DFT results

Task: estimate the mBJ result for BaSrAg₂PAs (Imm2, No. 44).
Answer: computed band gap Eg 0.7 eV

Task: estimate the HISS result for Ti3RePd2 (P4/mmm) (on the lattice of Ti3ReNi2).
Answer: computed band gap Eg 0.0 eV

Task: estimate the M06-SX result for MgHgZnTe₃ (Pmm2, No. 25).
Answer: computed band gap Eg 1.6 eV

Q: What does r2SCAN meta-GGA give for Al₂GaAs₃ (R3, No. 146)?
A: The computed band gap Eg is 1.6 eV.

Q: What does DSH give for CsBr (P63/mmc)?
A: The computed band gap Eg is 7.6 eV.
Measurements on CsBr (Pm-3m) find a band gap of 7.3 eV.

Q: What does PBEsol+D3(BJ)+SOC give for LiInS₂ (R3m, No. 160)?
A: The computed band gap Eg is 0.6 eV.
In experiments on LiInS2 (Pna21), the band gap is 3.56 eV (298 K).

Q: What does DFT (PBEsol) give for BaCo₂Cu (Cm, No. 8)?
A: The computed band gap Eg is 0.0 eV.

Q: What does r2SCAN+D3(BJ)-ATM give for ScPdCuGe₂ (I4̄m2, No. 119) ((001) biaxial strain, ε = -2.4%)?
A: The computed band gap Eg is 0.0 eV.

Task: estimate the r2SCAN+D3(BJ) result for SrYAgSe₃ (Cmcm, No. 63).
Answer: computed band gap Eg 1.7 eV

Q: What does HISS give for PdInSn (P42/mmc)?
A: The computed band gap Eg is 0.0 eV.

Task: estimate the BEEF-vdW result for Ti₃Fe₂Ga₃ (P6̄2m, No. 189).
Answer: computed band gap Eg 0.0 eV

Q: What does QSGW give for Hf₂SnGeO₈ (I4̄m2, No. 119)?
A: The computed band gap Eg is 6.2 eV.

Task: estimate the DFT (PBEsol) result for TiCoSi (P6̄2m, No. 189) (uniaxially strained by +2.4% along [112̄0], zero transverse strain).
Answer: computed band gap Eg 0.0 eV

Q: What does r2SCAN+rVV10 give for Pb₃Zn₂S₂Se₃ (R3m, No. 160) (at the lattice parameters of Pb₃Sn₂S₂Se₃)?
A: The computed band gap Eg is 0.7 eV.

Q: What does r2SCAN meta-GGA give for Mg₂Pb₂SnS₅ (R3m, No. 160) (uniaxial [0001] strain of -2.4%)?
A: The computed band gap Eg is 0.7 eV.

Task: estimate the mBJ result for Au₂HgSiTe₄ (I4̄2m, No. 121).
Answer: computed band gap Eg 0.0 eV

Q: What does HSE06 hybrid DFT give for CaPt3Si (I4mm)?
A: The computed band gap Eg is 0.0 eV.

Q: What does HSE06 hybrid DFT give for InLaCuGa₂ (I4̄m2, No. 119)?
A: The computed band gap Eg is 0.0 eV.

Q: What does CAM-B3LYP give for RbScO₂ (P6₃/mmc, No. 194) (uniaxial [11̄00] strain of -1%)?
A: The computed band gap Eg is 8.2 eV.

Task: estimate the r2SCAN meta-GGA result for V₂Pd₂C (R3̄m, No. 166).
Answer: computed band gap Eg 0.0 eV

Q: What does RS-DDH+SOC give for CdZn₅O₆ (C222, No. 21)?
A: The computed band gap Eg is 2.3 eV.

Task: estimate the HSE06 hybrid DFT result for SnGeSi (P-3m1) (+3% biaxial strain in the (0001) plane).
Answer: computed band gap Eg 0.0 eV

Q: What does B3PW91 give for CaTa2O6 (C2/m)?
A: The computed band gap Eg is 6.0 eV.
Experimentally, CaTa2O6 (phase not stated) has a band gap of 4.0 eV.

Task: estimate the AM05 result for FeIr₃ (Fmmm, No. 69).
Answer: computed band gap Eg 0.0 eV

Q: What does r2SCAN+rVV10 give for Co₄Mn₃Fe (Im3̄m, No. 229)?
A: The computed band gap Eg is 0.0 eV.

Q: What does HSE06 hybrid DFT give for Pb₃Ge₂Si (P3m1, No. 156)?
A: The computed band gap Eg is 0.0 eV.

Task: estimate the mTASK result for ZrPbO₄ (Cmmm, No. 65).
Answer: computed band gap Eg 2.0 eV

Task: estimate the HISS result for InGa2B2As5 (R3m) (at 1.5 GPa).
Answer: computed band gap Eg 0.6 eV

Task: estimate the HSE06 hybrid DFT result for PbSnO₃ (R3̄, No. 148).
Answer: computed band gap Eg 4.3 eV
In experiments on PbSnO3 (Fd-3m), the band gap is 2.8 eV (powder, UV-vis diffuse reflectance).

Task: estimate the TPSS result for Sc2NbZn (P4/mmm) (-2.4% biaxial strain in the (100) plane).
Answer: computed band gap Eg 0.0 eV

Q: What does GW (G0W0@r2SCAN) give for YAlN₂ (P3m1, No. 156) (uniaxial [11̄00] strain of -3%)?
A: The computed band gap Eg is 2.7 eV.

Task: estimate the HSE12 result for Cs₅RbCl₂Br₄ (C2/m, No. 12).
Answer: computed band gap Eg 5.9 eV